HoCr6Ge6 (P6/mmm): calculated and measured properties

Lattice constant c
- calculated, DFT (PBEsol): 8.221 Å
- experiment: 8.262 Å (neutron diffraction)

Lattice constant a
- calculated, DFT (PBEsol): 5.031 Å
- experiment: 5.149 Å (diffraction)